Q: What does DFT (PBE) give for sodium copper sulfide (NaCu₄S₃) [P4/mmm]?
A: The volume is 16.6 Å³ per atom.

Q: What does PET-OMAD-S (machine-learned potential) give for cubic tantalum carbide (-1.6% equibiaxial strain in (001))?
A: The volume is 10.7 Å³ per atom.
In experiments on unstrained TaC (Fm-3m), the volume is 11.04 Å³/atom (diffraction).

Task: estimate the EAM (force field) result for epsilon-iron (under uniaxial strain of +3% in the [112̄0] direction) (remark: doubtful).
Answer: volume 11.5 Å³ per atom
Experiment gives unstrained Fe (Im-3m) a volume of 11.78 Å³/atom (diffraction).

Q: What does PET-MAD-S 1.6 (machine-learned potential) give for rock-salt tin arsenide [Fm3̄m]?
A: The volume is 23.9 Å³ per atom.

Q: What does DFT-LDA give for HfSi₂O₆ [C222]?
A: The volume is 16.5 Å³ per atom.

Q: What does DFT (PBEsol) give for YZnPO [R3̄m] (+1.6% equibiaxial strain in (101̄0))?
A: The volume is 16.4 Å³ per atom.

Task: estimate the PET-MAD-S 1.6+D3(BJ) (machine-learned potential) result for ordered In₀.₅Al₀.₅N [R3̄m].
Answer: volume 10.3 Å³ per atom

Task: estimate the CHGNet 0.3.0 (machine-learned potential) result for hexagonal Na3Sb [P63/mmc] (at 0.5 GPa).
Answer: volume 29.4 Å³ per atom
When Na3Sb (P63/mmc) at ambient pressure is measured, the volume is 29.48 Å³/atom (diffraction).